trigonal Ga3AlP3Sb (space group P3m1, trigonal) was studied in PBEsol, where its crystal density equals 4.214 g/cm³, its average distance from each atom to its closest neighbor equals 2.397 Å, its a equals 3.955 Å, its c-axis lattice parameter equals 13.11 Å and its mean distance d_avg of the 4 nearest atoms from the P site equals 2.392 Å.
B2 RuAl (space group Pm-3m, cubic) was studied in BLYP, where its volume equals 14.2 Å³ per atom. Experimentally, it has a volume of 13.39 Å³/atom (diffraction).
Within PBEsol, MoV4P5 (space group R-3m) (at 8 GPa) is found to have a N(E) within ~0.2 eV of EF of 0.952 states/eV per atom.
Within PBE, monoclinic GaScAlInN4 (space group Cm, monoclinic) is found to have a crystal density of 6.067 g/cm³, an average distance from each atom to its closest neighbor of 2.146 Å, an a of 10.35 Å, a length of lattice vector b of 3.127 Å, a c-axis lattice parameter of 5.366 Å and an angle β between the conventional lattice vectors a and c of 99.92 °.
Within MACE-MPA-0 (machine-learned potential), trigonal Cd6S4SeTe (space group P3m1, trigonal) is found to have a formation energy from the elements of -0.59 eV atom⁻¹.
Within LDA, monoclinic Ag5CuSn2 (space group Pm, monoclinic) is found to have a formation energy from the elements of -0.01 eV atom⁻¹.
Ti4AlN3 MAX phase was studied in PBEsol, where its a equals 2.964 Å, its c-axis lattice parameter equals 23.24 Å, its crystal density equals 4.891 g/cm³, its average distance from each atom to its closest neighbor equals 2.164 Å, its d_min(Al–first shell) equals 2.813 Å and its largest Al–ligand distance in the first coordination shell equals 2.964 Å. Measurements on it find a = 2.99, c = 23.38 Å (hexagonal, 298 K) and a density of 4.76 g/cm³ (theoretical density from lattice parameters).
monoclinic Ir8GeSi7 (space group Cm, monoclinic) was studied in PBEsol, where its N(E) within ~0.4 eV of EF equals 0.448 states/eV per atom.